Simulation summary

Compound  Space group  System  Theory  Computed energy band gap [eV]  observed
γ-GaSe  R3m  sheet, 3 layers  r2SCAN+D3(BJ)  1.71  GaSe (R3m): band gap = 3.5 eV (film, doped, 1 layer, 77 K, Scanning tunnelling spectroscopy)
trigonal C$_3$GeSi$_3$Sn (11-20)  P3m1  8.4 Å thick  optB88-vdW  0.00  -